Computed values

[HSE06+D3(BJ)] In2Ga2STe2Se (Pm): ΔEf = -0.50 eV atom⁻¹
[PET-OMat-S (machine-learned potential)] Ag2Ga2Se3Te (C2): minimum optical phonon frequency ω_min at the Γ point (imaginary modes negative) = 27.16 1/cm
[GGA-PBEsol] RbMgAsCl6 (P312): Hill-averaged shear modulus GH = 7.40 GPa, E_VRH = 19.45 GPa, C11 = 35.66 GPa, C12 = 16.66 GPa, C13 = 11.51 GPa
[HISS] ScInGa2N4 (C2/m), on the lattice of ScInAl2N4: theoretical smallest direct gap = 3.986 eV
[r²SCAN] CsKSn2O3 (C2): hole conductivity effective mass (directional harmonic mean) = 0.339 m₀
[MS-B86bl] AgCu2AsTe4 (I-42m) (remark: doubtful: it includes the strain energy of another functional's geometry): ΔEf = -0.03 eV atom⁻¹
[GGA-PBEsol] Sc2Ni2Sn (Cmmm): V/N = 16.9 Å3/atom [experimental value: Sc2Ni2Sn (P4/mbm): volume = 17.00 Å³/atom (diffraction)]
[PBEsol+D3] ZnGeSe3 (R-3): DOS within ~0.4 eV of EF = 0.238 states/eV per atom
[HSE] Sr2CaInO (P4/mmm): Hill-averaged shear modulus GH = 32.41 GPa, E_VRH = 77.74 GPa, C11 = 68.92 GPa, C12 = 18.49 GPa, C13 = 33.00 GPa, C33 = 91.12 GPa
[DD-r2SCANH] Mg5CdZn2O8 (P4/mmm), at 2.5 GPa: theoretical smallest direct gap = 5.530 eV
[PET-OMAD-S (machine-learned potential)] Ga5PAsSb3 (Imm2) (remark: without LO-TO splitting): highest optical phonon frequency at Γ = 315 1/cm
[GGA-PBEsol] LaZr2NbO8 (I-4): ΔEf = -3.28 eV atom⁻¹
[GGA-PBEsol] MoPt3Zn2 (P4/mmm): ΔEf = -0.49 eV atom⁻¹
[PET-OMat-S (machine-learned potential)] LiVCoAl (F-43m): Hill-averaged shear modulus GH = 80.84 GPa, E_VRH = 201.5 GPa, C11 = 225.8 GPa, C12 = 85.62 GPa, C44 = 88.91 GPa, polycrystalline Poisson's ratio ν (Hill average) = 0.246
[GGA-PBEsol] RbLiZnF6 (P312) (remark: doubtful: two programs disagree under PBEsol): DOS within ~0.2 eV of EF = 1.242 states/eV per atom
[GGA-PBEsol] TaIr5 (Cmmm), -0.75% biaxial strain in the (001) plane (remark: without LO-TO splitting): highest optical phonon frequency at Γ = 214 1/cm
[r2SCAN+rVV10] SnPtS2Se2 (P-6m2): ΔEf = -0.13 eV atom⁻¹
[GGA-PBEsol] PbCuAgGeS3Se (P1): density ρ = 5.916 g/cm3, average nearest-neighbor distance = 2.343 Å, length of lattice vector a = 6.112 Å, lattice parameter b = 6.126 Å, length of lattice vector c = 6.149 Å, avg. NN distance at the Pb site (8 neighbors) = 3.166 Å
[MS2] TiAl (titanium monoaluminide) (P6_3/mmc): DOS within ~0.2 eV of EF = 1.040 states/eV per atom, Fermi-surface average of vF = 3.184 10⁵ m/s
[DD-r2SCANH] CaGa2Se4 (calcium selenogallate) (I422): theoretical VBM–CBM gap = 3.05 eV
[GGA-PBEsol] Sn2PbTe3 (P6322): V/N = 32.4 Å3/atom
[HSE] Sc2O3 (scandium sesquioxide) (R-3): theoretical VBM–CBM gap = 5.90 eV [experimental value: Sc2O3 (bixbyite, Ia-3): band gap = 6.3 eV]
[GGA-PBEsol] Cu2TlAlS4 (I-42m): C44 = 38.09 GPa, polycrystalline Poisson's ratio ν (Hill average) = 0.339, aggregate compressional wave velocity VP = 4.729 km s⁻¹, isotropic aggregate VS = 2.335 km s⁻¹, Debye temperature (elastic) = 288.6 K
[GGA-PBEsol] L10 VRh (remark: without LO-TO splitting): highest optical phonon frequency at Γ = 256 1/cm
[r²SCAN] BiAlPAs (Cc): ΔEf = -0.18 eV atom⁻¹
[HSE] Cs2SiAsP (Ima2): hole conductivity effective mass (directional harmonic mean) = 0.774 m₀, Hill-averaged shear modulus GH = 8.82 GPa, E_VRH = 22.42 GPa, largest normal-mode wavenumber at the simulation cell's Brillouin-zone center = 470.8 1/cm, alloy formation enthalpy from the Ibam parent compounds Cs2SiP2 and Cs2SiAs2 = 2.390 meV per atom, polycrystalline Poisson's ratio ν (Hill average) = 0.270
[SevenNet-l3i5+D3(BJ) (machine-learned potential)] MgZnHgO3 (P2/m): largest normal-mode wavenumber at the simulation cell's Brillouin-zone center = 699.9 1/cm, alloy formation enthalpy from the R-3m parent compounds Zn2HgO3 and Mg2HgO3 = 0.339 meV per atom
[vdW-DF2] Al3Ga5C2O8 (P1): V/N = 14.1 Å3/atom
[HSE] Cr2Mn3Al (P4/mmm), +3% biaxial strain in the (001) plane, other dimensions held: minimum optical phonon frequency ω_min at the Γ point (imaginary modes negative) = 111.1 1/cm
[GFN1-xTB (tight binding)] GaAl5SbAs5 (P3m1), -4.5% biaxial strain in the (0001) plane: minimum optical phonon frequency ω_min at the Γ point (imaginary modes negative) = -41.40 1/cm
[SevenNet-l3i5 (machine-learned potential)] RuIr4 (R-3m): minimum optical phonon frequency ω_min at the Γ point (imaginary modes negative) = 57.64 1/cm
[PET-MAD-S 1.6 (machine-learned potential)] In3GaAl3P7 (R3m): minimum optical phonon frequency ω_min at the Γ point (imaginary modes negative) = 36.16 1/cm, lattice thermal conductivity (κxx + κyy + κzz)/3 at room temperature = 26.31 W m-1 K-1, lattice contribution to the thermal conductivity normal to the c axis at room temperature = 31.18 W m-1 K-1, κL,c(300 K) = 16.55 W m-1 K-1, direction-averaged lattice contribution to the thermal conductivity at room temperature with every element isotopically pure = 26.53 W m-1 K-1